At the r2SCAN0 level, Na2LaBiSe4 (space group P2/m) shows a calculated E_g (direct) of 3.353 eV. According to r2SCAN50, Ca3GeO (space group Imma) (ε_[010] = +2.25%, uniaxial) has a calculated E_g (direct) of 2.314 eV. When Ca3GeO (Imma) is measured, the optical gap is 0.8 eV (from a Tauc plot for a direct gap, at room temperature, by diffuse reflectance, on a pressed powder). According to TASK, Ag2MgSiS4 (space group Pmn21) (in the Ag2CdSiS4 lattice) has a calculated E_g (direct) of 3.218 eV. According to M11, Cu2SiSe3 (space group P21/c) (-0.75% isotropic strain within the (001) plane) has a calculated E_g (direct) of 6.720 eV. According to revM11, CdPb5S2Se4 (space group P1) (in the CdHg5S2Se4 lattice) has a calculated E_g (direct) of 4.990 eV. At the B1WC level, Zn6TiO8 (space group Fm-3m) shows a calculated E_g (direct) of 2.881 eV. At the GW (G0W0 from PBEsol) level, Cs3H2F (space group Immm) shows a calculated E_g (direct) of 4.982 eV and a median photon energy hν for optical transitions of 13.30 eV. At the HSE06 level, Ti2HgBr4 (space group C2/m) shows a calculated E_g (direct) of 0.740 eV. At the HSE06 level, Li8SnPbO8 (space group Amm2) (in the Li8SnGeO8 lattice) shows a calculated E_g (direct) of 3.682 eV and a direction-averaged hole mass m_h (harmonic mean) of 1.239 m_e. At the GW (G0W0 from r2SCAN) level, InGaAlSb3 (space group Cm) (ε_[001] = -3%, uniaxial) (remark: doubtful: the k-mesh, or the interpolation on it, may be too coarse) shows a calculated E_g (direct) of 1.096 eV. According to HSE06, BaLiBiTe3 (space group P21/m) has a calculated E_g (direct) of 1.783 eV. According to PBEsol, MgZn2O3 (space group I-4m2) (+2% biaxial strain in the (110) plane, other dimensions held) has a calculated E_g (direct) of 1.253 eV. In the lab, MgZn2O3 (alloy, P63mc) shows a band gap of 3.99 eV (film, optical transmission). At the LDA level, Cs2KRhF6 (space group Fm-3m) shows a calculated E_g (direct) of 2.135 eV. According to evGW0@PBEsol, SrPbSnO4 (space group Cmcm) has a calculated E_g (direct) of 4.012 eV. According to HSE06@PBE, W3MoO12 (space group Pmm2) (-1% isotropic strain within the (010) plane) has a calculated E_g (direct) of 1.998 eV. According to HISS, tin monoselenide (space group R-3m) has a calculated E_g (direct) of 0.334 eV. In the lab, SnSe (orthorhombic layered Pmcn, Pnma) shows a smallest direct gap of 1.05 eV (300 K, polarised white-light reflection/transmission). According to HSEsol, MgAl2ZrO6 (space group P-3m1) has a calculated E_g (direct) of 3.179 eV. At the DD-r2SCANH+SOC level, C6H4ClN3 (space group Fdd2) shows a calculated E_g (direct) of 5.350 eV. According to PBEsol, Ti6Ga2O (space group Fm-3m) (remark: doubtful: the gap is so narrow that the bands may be crossed or inverted) has a calculated E_g (direct) of 0.114 eV. At the DD-r2SCANH level, PbZrSi2O7 (space group C2) (in the CaZrSi2O7 lattice) shows a calculated E_g (direct) of 5.973 eV. At the HSE06 level, Mg2CdZnO4 (space group Cmmm) shows a calculated E_g (direct) of 2.599 eV. According to HSE06, Cu2ZnSnS4 (space group Pmn21) (-2.4% biaxial strain in the (010) plane) has a calculated E_g (direct) of 1.477 eV, an energy relative to the unstrained structure of 9.585 meV per atom and an avg. in-plane stress (+ = tension) of -3.134 GPa. According to HSE06, BaCdSeTe (space group R3m) has a calculated E_g (direct) of 1.960 eV. At the PBEsol level, Au2AlGaSSe3 (space group P1) (in the Ag2AlGaSSe3 lattice) shows a calculated E_g (direct) of 1.495 eV.